First-principles data

DFT-PBE gives AlFeLa2O6 [I4/m, no. 87] (under biaxial strain of +1.5% in the (110) plane) (remark: doubtful: the cells may be in different spin or electronic states, so their differences needn't come from the stated change) a magnetic moment of 0.50 μ_B/atom.
PBE+U gives Mn2CdO5 [Cmcm, no. 63] a cell length a of 3.813 Å, a b lattice parameter of 9.960 Å and a c-axis lattice parameter of 10.45 Å.
EAM (force field) gives Cu2Pt2Co [R3m, no. 160] (uniaxially strained by -3% along [11-20]) a cell volume per atom of 12.5 Å³ per atom.
DFT-PBE gives RbP2BiSe6 [P2_1, no. 4] a cell volume per atom of 30.5 Å³ per atom.
DFT-PBEsol gives CrZrCN [P4/mmm] a DOS within ~0.2 eV of E_F of 0.492 states/eV per atom, a ⟨v_F⟩ of 3.807 10⁵ m/s, a spin polarization around the Fermi energy of 43.61 %, a Hill shear modulus of 157.1 GPa, an E_VRH of 387.8 GPa and an elastic stiffness coefficient c11 of 489.4 GPa.
vdW-DF-cx gives Zn2PBr [R3m] (remark: doubtful: the gap is so narrow that the bands may be crossed or inverted) a theoretical VBM–CBM gap of 0.13 eV.
DFT-PBE predicts that InBO3 [Pmmn, no. 59] has a min. optical phonon freq. at Γ (imag. as negative) of 49.15 cm-1.
PET-OMAD-S (machine-learned potential) gives GeSi3 [Cm] a cell volume per atom of 20.6 Å³ per atom.
DFT-PBE predicts that Al4P3As [R3m] (-3% uniaxial strain along [1-100]) has an electron band mass of 0.35 m_e.
DFT-PBEsol gives monoclinic HfO2 (under biaxial strain of +2.4% in the (001) plane) a cell volume per atom of 11.6 Å³ per atom. When unstrained HfO2 (P21/c) is measured, the volume is 11.53 Å³/atom (diffraction).
DFT (LDA) predicts that Si4CSn3 [Pm, no. 6] (uniaxially strained by +1.6% along [100]) has a DOS within ~0.2 eV of E_F of 0.226 states/eV per atom.
MACE-MPA-0 (machine-learned potential) predicts that ZrSiC2 [P6_3mc, no. 186] has a ΔH_f of 0.05 eV/atom.
DFT-PBE predicts that NbTi7C4 [R3m, no. 160] (under biaxial strain of -1.2% in the (10-10) plane) has a DOS within ~0.4 eV of E_F of 0.570 states/eV per atom, an E_strain of 3.321 meV atom⁻¹ and a mean biaxial stress (tension positive) of -3.151 GPa.
GFN1-xTB (tight binding) predicts that Ga3InO6 [Cm, no. 8] (at a pressure of 12 GPa) has a cell volume per atom of 10.5 Å³ per atom.
r²SCAN+D3(BJ) gives Pt2Se3Te [P-3m1, no. 164] (under biaxial strain of +2% in the (0001) plane) a cell volume per atom of 21.7 Å³ per atom.
SCAN gives HfSi5C6 [P3m1] (remark: doubtful) a reciprocal of the direction-averaged inverse hole effective mass of 0.512 m_e.
MACE-MPA-0 (machine-learned potential) gives AlZr3C2 MAX phase a ΔH_f of -0.76 eV/atom.
MACE-MPA-0 (machine-learned potential) predicts that Ta2Se3Te [P3m1, no. 156] (remark: doubtful: it includes the strain energy of another functional's geometry) has a ΔH_f of -0.67 eV/atom.
DFT-PBEsol predicts that Co8Mo3Ti [P-4m2, no. 115] (under biaxial strain of +2% in the (001) plane) has a magnetic moment of 0.34 μ_B/atom.
SevenNet-l3i5 (machine-learned potential) gives MnVAsBi [P3m1, no. 156] (remark: without LO-TO splitting) a highest Γ-point phonon frequency of 254 cm-1.
DFT-PBE gives HgCdAsCl [P3m1, no. 156] (at a pressure of 1.5 GPa) a volume change of -4.641 %.
DFT-r2SCAN predicts that PtS2 [P6_3mc, no. 186] (remark: doubtful: it includes the strain energy of another functional's geometry) has a ΔH_f of -0.45 eV/atom. Experiment gives PtS2 (P-3m1) a formation enthalpy of -108.8 kJ/mol.
MACE-MPA-0+D3(BJ) (machine-learned potential) gives SnTi2BaO6 [P4/mmm, no. 123] an elastic stiffness coefficient c44 of 98.94 GPa.
PET-OMat-S (machine-learned potential) predicts that Cd5S2Se2Te [I-4m2, no. 119] (uniaxially strained by -4.5% along [001]) has a cell volume per atom of 29.2 Å³ per atom.
PET-OMat-S (machine-learned potential) gives HfGe2NbO8 [C222, no. 21] (uniaxially strained by +1.2% along [010]) an E_strain of 0.898 meV atom⁻¹ and a uniaxial stress σ (positive in tension) of 1.839 GPa.
DFT-PBEsol predicts that InGaS3 [C2/m] (+0.5% biaxial strain in the (001) plane) has an electron band mass of 0.12 m_e.
DFT-PBE predicts that NaTl-type InLi has a min. optical phonon freq. at Γ (imag. as negative) of 124.6 cm-1.
PW91 predicts that a sheet of MoW3S2Se6 (remark: doubtful) has an electron affinity χ of 3.89 eV.
DFT-PBEsol gives NiCoRu [P3m1, no. 156] a DOS within ~0.2 eV of E_F of 1.404 states/eV per atom, a ⟨v_F⟩ of 2.920 10⁵ m/s, a spin polarization around the Fermi energy of -19.05 % and a maximum local spin moment of 1.654 μB.
DFT (LDA) gives InRh2LaSb [I4mm, no. 107] a DOS within ~0.2 eV of E_F of 0.715 states/eV per atom.
DFT-PBE gives SmFe6As3P [P-6m2] a cell volume per atom of 13.3 Å³ per atom.
DFT-PBE gives Pt2GeSi [P2_1/m, no. 11] a density ρ of 12.60 g/cc, a mean NN distance of 2.463 Å, a cell length a of 5.742 Å, a b lattice parameter of 3.673 Å, a c-axis lattice parameter of 6.133 Å and a β (conventional cell) of 90.27 deg.